## SrZnO2 (strontium zincate) (#166)
r2SCAN results
calculated Eg: 2.73 eV
experiment: SrZnO2 (Pnma): band gap 3.95 eV (nanostructure, optical absorption edge)

## BeTe (beryllium telluride) (#136)
PBEsol+D3 results
calculated Eg: 2.65 eV
experiment: BeTe (F-43m): band gap 2.8 eV

## ordered BeCd0.5Hg0.5Te2 (#82)
LDA results
calculated Eg: 1.13 eV

## ordered Hf0.5Ti0.5N (#51), same cell size and shape as HfMoN2
HSE06 results
calculated Eg: 0.00 eV